Calculated properties

TiMn2O6 (space group P-31m) | r2SCAN meta-GGA (remark: not the ground state) | lowest optical phonon at the zone centre (negative if imaginary): 202.9 cm⁻¹
MnP-type nickel monogermanide, +1% uniaxial strain along [001] | GGA-PBEsol | lowest optical phonon at the zone centre (negative if imaginary): 105.2 cm⁻¹
TaMn4Os (space group F-43m) | PET-OMat-S (machine-learned potential) | lowest optical phonon at the zone centre (negative if imaginary): 96.14 cm⁻¹
Ge6SiC (space group No. 160) | MACE-MPA-0 (machine-learned potential) | lowest optical phonon at the zone centre (negative if imaginary): 48.45 cm⁻¹
NiRhCu8 (space group P2/m) | r2SCAN meta-GGA | lowest optical phonon at the zone centre (negative if imaginary): 64.77 cm⁻¹
Li3PSe4 (space group Pmn21) | r2SCAN meta-GGA | lowest optical phonon at the zone centre (negative if imaginary): 43.47 cm⁻¹
Cs2SeSO5 (space group No. 1) | GGA-PBEsol | lowest optical phonon at the zone centre (negative if imaginary): 37.72 cm⁻¹
Ge3Ga3Sb3SeS2 (space group P31m), +2% uniaxial strain along [11-20], other dimensions held | MACE-MPA-0+D3(BJ) (machine-learned potential) | lowest optical phonon at the zone centre (negative if imaginary): 33.73 cm⁻¹
ordered Si0.5Sn0.5 (space group No. 166) | GGA-PBEsol | lowest optical phonon at the zone centre (negative if imaginary): 26.85 cm⁻¹
GaAl2BN4 (space group I-42m) | GGA-PBEsol | lowest optical phonon at the zone centre (negative if imaginary): 263.7 cm⁻¹ | mean electronic relative permittivity: 5.222 | mean lattice thermal conductivity at 300 K: 74.38 W/(m K) | lattice thermal conductivity across the c axis at 300 K: 78.37 W/(m K) | lattice thermal conductivity along the c axis at 300 K: 66.39 W/(m K) | mean lattice thermal conductivity at 300 K with a single isotope of each element: 77.53 W/(m K)
Cd3Zn3S2Se4 (space group No. 156), -1.6% uniaxial strain along [1-100] | GGA-PBEsol | lowest optical phonon at the zone centre (negative if imaginary): 24.21 cm⁻¹
phenacite-type trigermanium tetranitride, -1% biaxial strain in the (10-10) plane | GGA-PBEsol | lowest optical phonon at the zone centre (negative if imaginary): 105.1 cm⁻¹ | mean electronic relative permittivity: 5.133 | long-wavelength refractive index (mean over directions): 2.266; vs measured: unstrained Ge3N4 (Fd-3m): refractive index = 2.4 (Brillouin scattering combined with laser ultrasonics)
WRh (space group No. 51), +1.2% biaxial strain in the (010) plane | r2SCAN meta-GGA | lowest optical phonon at the zone centre (negative if imaginary): 68.21 cm⁻¹
cubic strontium dichloride | optB88-vdW | lowest optical phonon at the zone centre (negative if imaginary): 148.0 cm⁻¹
VMn3Ge2C2 (space group No. 156) | SevenNet-l3i5 (machine-learned potential) | lowest optical phonon at the zone centre (negative if imaginary): 70.23 cm⁻¹
Cr3Si (space group Pm-3n), -3.6% biaxial strain in the (110) plane | GGA-PBEsol | lowest optical phonon at the zone centre (negative if imaginary): 218.3 cm⁻¹